Calculated properties

crystal  space group  case  measured  theory  remark  result
InCrS3  Cmc21  sheet, 1 layer  -  LDA+U  -  largest spin moment on one atom 3.163 μB
V$_{2}$Pt$_{3}$S$_{3}$Se$_{7}$  Cm  freestanding sheet, 2L  -  r²SCAN+D3(BJ)  -  largest spin moment on one atom 1.260 μB
ZnVO$_{3}$ (001) surface  P$\bar{1}$  thickness t = 19.9 Å  -  r²SCAN+rVV10  -  largest spin moment on one atom 0.803 μB
YFeF6  C2/m  sheet, 2 layers  -  HISS  -  largest spin moment on one atom 4.281 μB
iron(II) diphosphate  -  (010)-oriented film, approx. thickness 12 Å, Sn instead of the outermost Fe  -  DFT-r2SCAN  -  largest spin moment on one atom 3.553 μB
VGaO3  Cmcm  (010) surface, 12.1 Å film  -  DFT-HSE06  not the ground state  largest spin moment on one atom 1.720 μB
Cs$_{2}$LiFeCl$_{6}$  Fm$\bar{3}$m  -  -  MS-PBEl  not the ground state  largest spin moment on one atom 4.011 μB
MnZnCr$_{3}$AlSe$_{8}$  R3m  -  -  MS-PBEl  -  largest spin moment on one atom 4.351 μB
Ca$_{2}$AlCrF$_{10}$  P$\bar{1}$  -  -  DFT-r2SCAN  -  largest spin moment on one atom 2.838 μB; energy of mixing from CaCrF5 and CaAlF5 in the C2/c structure 0.898 meV/atom
TiV$_{7}$O$_{16}$  P1  -  -  DFT-HSE06  -  largest spin moment on one atom 0.862 μB
In$_{4}$Al$_{4}$PAs$_{7}$  R3m  neutral missing In atom (v$_\text{In}$) (site 1 of 4), periodic cell with 48 atoms  -  DFT-r2SCAN  -  largest spin moment on one atom 0.415 μB
Ba$_{3}$Dy$_{2}$O$_{5}$Cl$_{2}$  Fmmm  -  -  DFT-HSE06  -  largest spin moment on one atom 4.892 μB
BaFe$_{2}$P$_{2}$O$_{8}$  R$\bar{3}$  -  ordered moment 5 μB (for Fe, powder neutron diffraction)  MS-B86bl  -  largest spin moment on one atom 3.645 μB
MnAgIn2Se4  I-42m  -  -  DFT-HSE06  -  largest spin moment on one atom 4.493 μB
Fe4AsPO11  P1  -  -  DFT-HSE06  not the ground state  largest spin moment on one atom 4.275 μB
KVS2O8  C2/m  -  -  r²SCAN+rVV10  -  largest spin moment on one atom 1.659 μB
scheelite-type UGeO$_{4}$ (001) surface  -  thickness t = 11.0 Å  -  MS-B86bl  -  largest spin moment on one atom 2.058 μB
wolframite-type iron orthovanadate (001) surface  -  thickness t = 7.1 Å  -  TASK  not the ground state  largest spin moment on one atom 4.173 μB
clinopyroxene cobalt metagermanate  -  -  ordered moment 2.86 μB (single crystal, for Co, 3 K, single-crystal neutron diffraction)  GAM  -  largest spin moment on one atom 2.626 μB
Y2CrMnO6  P21/c  (010) surface, 5.6 Å film  -  DFT-PBEsol  not the ground state  largest spin moment on one atom 3.120 μB
cubic H₆K₂Mn  Fm3̄m, No. 225  -  -  rVV10  -  largest spin moment on one atom 3.014 μB
rocksalt neptunium monosulfide (110) surface  -  thickness t = 9.6 Å  -  HISS  -  largest spin moment on one atom 3.660 μB
scheelite-type yttrium vanadate  I4$_{1}$/a  Ir substituting for vanadium (Ir$_\text{V}$), 25% Ir-doped  -  DFT-HSE06  doubtful  largest spin moment on one atom 0.935 μB
Cr$_{2}$TeO$_{6}$ (001) surface  P4$_{2}$/mnm  thickness t = 13.7 Å  -  DFT-PBEsol  -  largest spin moment on one atom 2.193 μB
low-pressure magnesium boronitride  -  Mo substituting for Mg (Mo$_\text{Mg}$) (4-fold site), on 1 of 24 sublattice sites  -  r²SCAN+rVV10  doubtful: differences from other cells or methods may come from unequal k-meshes, smearings or other settings  largest spin moment on one atom 0.924 μB
Cs2InCrCl6  Fm-3m  -  -  DFT (LDA)  not the ground state  largest spin moment on one atom 3.155 μB
potassium plumbite  P$\bar{1}$  F substituting for O (F$_\text{O}$) (site 1 of 4), on 1 of 16 sublattice sites  -  r²SCAN+rVV10  doubtful: the result may have an error that comes from the set-up or the analysis  largest spin moment on one atom 0.076 μB
caesium nickel bromide (11$\bar{2}$0) surface  P6$_{3}$/mmc  thickness t = 7.4 Å  -  HISS  -  largest spin moment on one atom 1.694 μB
magnesium chromite  Cmcm  -  MgCr2O4 (I41/amd): ordered moment 2.08 μB (for Cr, neutron diffraction)  DFT-r2SCAN  not the ground state  largest spin moment on one atom 2.552 μB
Ba$_{4}$SeTe$_{3}$  Pmmm  Bi substituting for Te (Bi$_\text{Te}$) (site 2 of 2), on 1 of 12 sublattice sites  -  DFT-r2SCAN  doubtful  largest spin moment on one atom 0.564 μB
AgCN$_{4}$H$_{4}$  P$\bar{1}$  neutral missing H atom (v$_\text{H}$) (site 3 of 4), periodic cell with 40 atoms  -  HSE06+D3(BJ)  doubtful: differences from other cells or methods may come from unequal k-meshes, smearings or other settings  largest spin moment on one atom 0.422 μB
HfVSe3Te  Cm  -  -  HISS  -  largest spin moment on one atom 1.931 μB